Simulation summary

Task: estimate the GGA-PBE result for orthorhombic Ru₁₁Pt [Pmm2, No. 25].
Answer: computed Eg 0.00 eV

Task: estimate the DFT-LDA result for tetragonal Pb₂ZrTiO₆ [P4mm, No. 99] (+1% (001) biaxial strain).
Answer: harmonic mean of the directional hole effective masses 0.507 m0, strain energy 1.626 meV/atom and avg. in-plane stress (+ = tension) 2.183 GPa

Q: What does PET-OMat-S (machine-learned potential) give for NaKNiF4 [I4mm]?
A: The lowest optical phonon frequency at Γ (imaginary shown as negative) is -65.50 cm^-1.

Q: What does PET-OMAD-S (machine-learned potential) give for rhombohedral Li₇SbO₆ [R3, No. 146]?
A: The Voigt–Reuss–Hill shear modulus is 60.26 GPa, the isotropic Young's modulus in the Voigt–Reuss–Hill (VRH) scheme is 148.3 GPa, the elastic stiffness coefficient c11 is 166.1 GPa, the elastic stiffness coefficient c12 is 50.55 GPa, the elastic stiffness coefficient c13 is 56.61 GPa and the elastic stiffness coefficient c33 is 165.1 GPa.

Q: What does PET-OMat-S (machine-learned potential) give for hexagonal CsW₃O₉ [P6/mmm, No. 191] (under 7.5 GPa)?
A: The mean atomic volume is 14.1 Å³ per atom.

Q: What does GGA-PBEsol give for tetragonal Sr₂SnRuO₆ [I4/m, No. 87]?
A: The heat of formation is -2.04 eV atom⁻¹.

Task: estimate the vdW-DF-cx result for tetragonal LaAlO₃ [I4/mcm, No. 140].
Answer: mean atomic volume 10.9 Å³ per atom
In the lab, LaAlO3 (Pm-3m) shows a volume of 11.11 Å³/atom (diffraction).

Q: What does r²SCAN give for B1 SiC?
A: The DOS within ~0.2 eV of EF is 0.102 states/eV per atom.

Q: What does SevenNet-0 (machine-learned potential) give for monoclinic Sn₂HfRuO₆ [C2/m, No. 12] (remark: without LO-TO splitting)?
A: The highest phonon wavenumber at q = 0 (without LO–TO splitting) is 715 cm^-1.

Task: estimate the r²SCAN result for cubic CrAl₃ [Pm3̄m, No. 221] (remark: without LO-TO splitting).
Answer: highest phonon wavenumber at q = 0 (without LO–TO splitting) 363 cm^-1

Q: What does GGA-PBE give for orthorhombic HfZrTi₂O₈ [C222, No. 21] (uniaxial [010] strain of +1.5%)?
A: The strain energy is 1.070 meV/atom and the uniaxial normal stress (compression negative) is 1.803 GPa.

Q: What does GGA-PBEsol give for GeSi2O6 [C222]?
A: The mean atomic volume is 14.6 Å³ per atom.